Calculated properties

crystal & symmetry & case & method & remark & V/N [Å³/atom] & lab value \\
\hline
Mn₄NiC₂As & P-6m2, #187 & - & MACE-MPA-0 (machine-learned potential) & - & 10.7 & - \\
PtZn₇Cd & Fmm2, #42 & - & WC & - & 14.3 & - \\
TlInCuCl₂Br₂ & Cmcm, #63 & - & GGA-PBEsol & - & 25.2 & - \\
La2YIn3Te6 & C2/m & - & SevenNet-0 (machine-learned potential) & - & 36.6 & - \\
W₂MoSe₆ & P-6m2, #187 & (0001) plane strained biaxially by -1.5% & rev-vdW-DF2 & - & 20.7 & - \\
B2 TiPd & Pm-3m & at 7.5 GPa & SCAN & - & 14.9 & TiPd (Pm-3m) at ambient pressure: volume 16.08 Å³/atom (diffraction) \\
C₁₂H₁₀Cl₂HgN₂O₄ & P-1, #2 & at a pressure of 1.5 GPa & rVV10 & - & 10.3 & C12H10Cl2HgN2O4 (P-1) at ambient pressure: volume 11.63 Å³/atom (298 K, diffraction) \\
AuCuS & Cmcm, #63 & - & GGA-PBEsol & - & 17.9 & - \\
Zr₅Te₄ & I4/m, #87 & (001) plane strained biaxially by -0.8% & r²SCAN & - & 25.2 & unstrained Zr5Te4 (I4/m): volume 24.74 Å³/atom (293 K, diffraction) \\
PdN₂F₁₄ & I4/m, #87 & (001) plane strained biaxially by +4.5% & rev-vdW-DF2 & - & 13.5 & - \\
Sr₃Cd₂SnGe & Imm2, #44 & - & PET-OMat-S (machine-learned potential) & - & 32.4 & - \\
TaCu & R-3m, #166 & - & ADP (force field) & doubtful: it relaxed to a cell whose proportions differ from the given one's by over 8% & 16.0 & - \\